Simulation summary

Calculations on Cu$_2$GaAl$_2$ in P3m1, trigonal (6 GPa) with GGA-PBEsol yield a volume of 13.8 Å³ per atom.

Calculations on ordered GaTe$_{0.5}$Se$_{0.5}$ in P-6m2, hexagonal with PBE+D3(BJ) yield a volume of 27.2 Å³ per atom.

With SevenNet-0 (machine-learned potential), we obtain for InGaAl2O6 in Cm a volume of 11.0 Å³ per atom.

Calculations on cubic gallium monoarsenide with GGA-PBE yield a volume of 23.7 Å³ per atom. As measured, it has a volume of 22.59 Å³/atom (diffraction).

Calculations on zinc-blende ZnS in F-43m with GGA-PBE yield a volume of 20.3 Å³ per atom. As measured, it has a volume of 19.09 Å³/atom (diffraction).

With GGA-PBEsol, we obtain for Co$_3$Cu$_3$Sn$_2$ in Amm2, orthorhombic a volume of 12.9 Å³ per atom.

Calculations on ordered CdS$_{0.5}$Se$_{0.5}$ in Pmn2$_1$, orthorhombic with GGA-PBEsol yield a volume of 26.5 Å³ per atom.

With r2SCAN meta-GGA, we obtain for TaSi$_3$C$_2$Ge$_2$ in P3m1, trigonal a volume of 15.1 Å³ per atom.